Computed values

| Compound | Space group | Case | Theory | Remark | Calculated band-gap energy [eV] | experiment |
|---|---|---|---|---|---|---|
| Al2Ir3Mn | P-3m1 | at 10 GPa | r2SCAN | - | 0.00 | - |
| Al5Pt4Ge | Cmmm | at the lattice parameters of Ru4Al5Ge | rMS-RPBEl | - | 0.00 | - |
| Pb2RuCaO6 | R-3 | +4.5% [1-100] uniaxial strain | r2SCAN | - | 0.00 | - |
| CH6BF4N3 | R3m | at 1 GPa | HSE06+D3 | - | 7.41 | CH6BF4N3 (R3m) at ambient pressure: optical gap = 6.42 eV (UV transmission cut-off edge) |
| NiPt2Ta | I-4m2 | - | r²SCAN-L | - | 0.00 | - |
| Co5Ta4 | I4/mmm | - | WC | - | 0.00 | - |
| Sc2PtPdGa2 | P-6m2 | on the lattice of Ti2PtPdGa2 | HSE06 | - | 0.00 | - |
| NbMo6 | Fmmm | - | HSEsol | - | 0.00 | - |
| Y3Ga4N7 | R3m | - | HSE06 | - | 2.33 | - |
| In4NAs3 | P3m1 | on the lattice of In4NP3 | M06-SX | - | 0.00 | - |
| MgLa2FeO6 | C2/m | at 4 GPa | r2SCAN | doubtful: the cells may be in different spin or electronic states, so their differences needn't come from the stated change | 0.26 | - |
| MnGe | Pm-3m | on the lattice of MnSi | r²SCAN+SOC | - | 0.00 | unstrained MnGe (P213): band gap = 0 eV (a metal, no gap) |
| Cu3SrBaO5 | C2/m | ordering with C2/m symmetry, 100% of pairs unlike | r²SCAN-L | - | 0.00 | - |
| AlFe4Co8Si3 | Pm-3m | biaxially strained by +3% in the (001) plane | TASK | - | 0.00 | - |
| C3H6N8O6 | P-1 | at 2 GPa | r²SCAN+D3(BJ) | - | 1.89 | - |
| alpha-Fe | - | -2.4% [111] uniaxial strain | LDA+SOC | - | 0.00 | unstrained Fe (Im-3m): band gap = 0 eV (a metal, no gap) |
| CO2 phase I | - | at 2 GPa | LDA | - | 7.29 | - |
| Sn2GaZr5 | I4/mcm | - | v2-sregTM | - | 0.00 | - |
| Fe2Pt3Pd2 | C2/m | on the lattice of Fe2Pt3Ni2 | PBEsol+DMFT | - | 0.00 | - |
| Ti3Si5C8 | P3m1 | - | HSE06 | - | 1.79 | - |
| W2Zr3 | I4/mmm | -1.6% [001] uniaxial strain | r2SCAN | - | 0.00 | - |
| HfZnCuLiS4 | P222 | -1% [010] uniaxial strain | HSE06 | - | 2.47 | - |
| AlScHgSe2Te2 | C2 | - | GW (G0W0 from HSE06) | - | 2.03 | - |
| Ag15P4S16Cl3 | I-43d | (110) in-plane biaxial strain of +3%, no out-of-plane cell relaxation | r2SCAN | - | 1.60 | - |
| Co5IrMo2 | Amm2 | +0.75% [010]/[100] shear strain | PBEsol+DMFT | - | 0.00 | - |
| Al2S3 | C2/c | - | PBE0 | - | 2.50 | Al2S3 (α, P61): band gap = 4.1 eV (300 K) |
| Bi3PtNi | P21/m | -1.5% [001] uniaxial strain | HSE06 | - | 0.00 | - |
| InGa4P2As3 | Imm2 | -4.5% biaxial strain in the (001) plane | MN12-SX | - | 1.36 | - |
| Ru2MoTi | P4/mmm | biaxially strained by +0.8% in the (100) plane | PBEsol | - | 0.00 | - |
| Lu2YLa3O9 | P3m1 | +1.5% [0001] uniaxial strain | HSE06 | - | 5.34 | - |
| MnRh2Ga4 | P4/mmm | - | HSE06 | - | 0.00 | - |
| V6Ti2C4AsP3 | Cm | - | PBEsol+DMFT | - | 0.00 | - |